Simulation summary

crystal, symmetry, system, theory, remark, result, expt.
Ti3Ir, Immm, -, PET-OMat-S (machine-learned potential), -, bulk modulus K 151 GPa, -
LaCrCl6, Fm-3m, -, DFT-r2SCAN, -, directionally averaged hole effective mass (harmonic mean) 3.350 m_e; maximum spin magnetic moment on a single atom 2.781 μ_B, -
NbV3S12, P1, -, MACE-MPA-0 (machine-learned potential), doubtful: it includes the strain energy of another functional's geometry, E_f -0.61 eV/atom, -
germanium dioxide, C2/m, -, DFT-r2SCAN, -, volume per atom 9.8 A^3/atom, GeO2 (P42/mnm): volume = 9.20 Å³/atom (diffraction)
Mg2Cd3ZnTe6, Cm, "point defect Li_Mg (site 1 of 2), 16.7% Li", MGGAC, "doubtful: the k-mesh, or the interpolation on it, may be too coarse", calculated width of the largest electronic gap close to EF 2.652 eV, -
NiPtBi2, P-3m1, -, DFT-PBEsol, without LO-TO splitting, highest Γ-point phonon frequency 211 cm-1, -
IrRh3(111) slab, Pm-3m, 8.8 Å film, r2SCAN+SOC, -, WF 5.26 eV, -
YCu4Zn2(100) slab, I4/mmm, 12.7 Å film, DFT-PBEsol, -, γ_surf 1.64 J m⁻², -
barium hexafluororhodate(IV), R-3m, "point defect O_F, 1 in 18", DFT (LDA), -, DOS within ~0.4 eV of EF 0.664 states/eV per atom, -
RbNaCuAs, P21/m, -, DFT-PBEsol, -, lattice constant a 6.331 Å; b-axis lattice constant 5.358 Å; unit-cell parameter c 6.401 Å; ρ 3.862 g/cm³; average nearest-neighbor distance ⟨dNN⟩ 2.773 Å; β angle of the conventional unit cell 102.0 °, -
BeZnTe2(010) slab, Cm, 6.2 Å film, HISS, -, calculated Eg 2.41 eV, -
MgZn4, C2/m, "point defect Ga_Zn (site 1 of 2), 1 in 24", DFT-PBEsol, -, substitution energy E_sub -0.13 eV, -
CdZn4O5, I-4m2, "Ga substituting for Cd, 1 in 5", MACE-MPA-0 (machine-learned potential), -, substitution energy E_sub -1.66 eV, -
W3O8, P2/c, -, rev-vdW-DF2, -, DOS within ~0.4 eV of EF 0.426 states/eV per atom, -
FrGaP, Immm, "neutral point defect Ga_P, 30-atom cell", DFT-HSE06, -, DOS within ~0.4 eV of EF 0.141 states/eV per atom, -
Fe3CoPt4(110) slab, P4/mmm, 7.6 Å film, DFT-PBEsol, -, magnetic moment 1.55 μ_B/atom, -
Sr5Ga2Bi, Fmmm, "Zn substituting for Ga, 1 in 8", vdW-DF3-opt1, "doubtful: the average over energy may be far from the value at the Fermi level itself, and can even change the other way", DOS within ~0.4 eV of EF 0.847 states/eV per atom, -
YSc2Hf3Ir6, Immm, -, DFT-r2SCAN, -, volume per atom 17.5 A^3/atom, -
CaPb2Br6, C2/m, "two-dimensional structure, 1 layer", r2SCAN+rVV10, -, directionally averaged hole effective mass (harmonic mean) 1.963 m_e, -
WMoC(10-10) slab, P-3m1, 10.5 Å film, r2SCAN+SOC, -, DOS within ~0.2 eV of EF 0.595 states/eV per atom, -
double perovskite Sr2AlTaO6, Fm-3m, "Cu substituting for Ta, 1 in 4", DFT-HSE06, -, lattice constant a 7.731 Å; average distance from the impurity site to the 6 nearest atoms 1.879 Å; ΔV/V (per-atom volumes) -1.848 %, -
InAlPSb, Cc, -, DFT-HSE06, doubtful, electron band mass 0.10 m_e, -
HgP2, Cm, "(11-20) surface, 6.7 Å film", HISS+SOC, -, VBM depth below vacuum 5.07 eV, -
Cs2BiCl5, I4mm, "neutral point defect Cl_i, 32-atom cell", DFT-r2SCAN, -, total spin moment ms of the cell 1 μ_B; maximum spin magnetic moment on a single atom 0.168 μ_B, -
HgGa2Se3Te, P1, "Li substituting for Hg, 1 in 5", DFT-r2SCAN, -, substitution energy E_sub -0.87 eV, -
AgSn2As3(010) slab, Cc, 19.2 Å film, HISS, -, E_vac − E_CBM 4.61 eV, -
Ta3CSe3, -, "neutral point defect V_Ta in a sheet, 28-atom cell, from the pure elements", PET-MAD-S 1.6 (machine-learned potential), -, energy of formation 3.90 eV, -
Np2NSb(11-20) slab, R-3m, 6.7 Å film, DFT (LDA), doubtful: the result may have an error that comes from the set-up or the analysis, maximum spin magnetic moment on a single atom 2.944 μ_B, -
Ba3HfZr2P6, C2/m, -, DFT-PBEsol, -, volume per atom 23.7 A^3/atom, -
CdAl4AsP3S, Pm, -, DFT-HSE06, -, median energy of optical excitations 5.743 eV, -
Ta5WMo4(110) slab, P4/mmm, 4.5 Å film, HISS, -, DOS within ~0.2 eV of EF 0.835 states/eV per atom, -
Rb2ZnAsH, P2_1/m, -, DFT-r2SCAN, -, E_f -0.46 eV/atom, -